First-principles data

1. xenotime yttrium phosphate: hybrid DFT (HSE06) calculated energy band gap 7.82 eV [experimental value: optical gap = 8.55 eV (powder, 7 K, exciton peak in VUV luminescence excitation spectrum)]
2. tantalum borate [I41/a, no. 88]: G0W0 with spin-orbit coupling calculated energy band gap 4.93 eV